Simulation summary

| Formula | Space group | System | Method | Volume [Å³/atom] | lab value |
|---|---|---|---|---|---|
| yttrium nickelate | R-3c, rhombohedral | - | PET-OMat-S (machine-learned potential) | 10.8 | - |
| Ba2 La1 Se6 Ta1 | R-3, rhombohedral | - | r²SCAN+D3(BJ)-ATM | 30.4 | - |
| TiTe2 | R3m | - | LDA | 25.2 | TiTe2 (P-3m1): volume 26.76 Å³/atom (diffraction) |
| Br2 Cl1 Nb1 O1 | C2, monoclinic | uniaxial strain ε = -2.4% along [100] | r²SCAN+D3(BJ) | 24.8 | - |
| YSc2In3Te6 | C2/m | - | vdW-DF-cx | 30.9 | - |
| CdZn4O5 | R3m | +1% biaxial strain in the (0001) plane | r²SCAN+rVV10 | 12.6 | - |
| As3 Cu1 Pb2 | Cc, monoclinic | under biaxial strain of -1.5% in the (010) plane | PET-MAD-S 1.6 (machine-learned potential) | 27.1 | - |
| Cd1 In1 Pd10 | C2/m, monoclinic | - | r2SCAN | 15.6 | - |
| C1 Si3 | P-6m2, hexagonal | under biaxial strain of +0.75% in the (0001) plane | SCAN+rVV10 | 14.9 | - |
| As1 B2 P1 | Pmc21, orthorhombic | under biaxial strain of -1.2% in the (001) plane | PET-OMat-S (machine-learned potential) | 12.5 | - |
| calcium trisulfide | Aea2, orthorhombic | under biaxial strain of -1.5% in the (001) plane | PET-OMAD-S (machine-learned potential) | 20.9 | - |
| Ag1 Pd2 Zn1 | P-1, triclinic | - | PBEsol | 14.7 | - |
| VFeO3 | R3c | - | PET-OMat-S (machine-learned potential) | 10.6 | - |
| zinc-blende gallium(III) antimonide | F-43m, cubic | under biaxial strain of +1.2% in the (111) plane | PET-MAD-S 1.6+D3(BJ) (machine-learned potential) | 28.9 | - |
| NaInS2 | P3m1 | - | AM05 | 23.6 | NaInS2 (R-3m): volume 20.76 Å³/atom (diffraction) |
| ZrO2 | Pca21 | +1% biaxial strain in the (010) plane | PBEsol | 11.4 | unstrained ZrO2 (Pca21): volume 11.28 Å³/atom (diffraction) |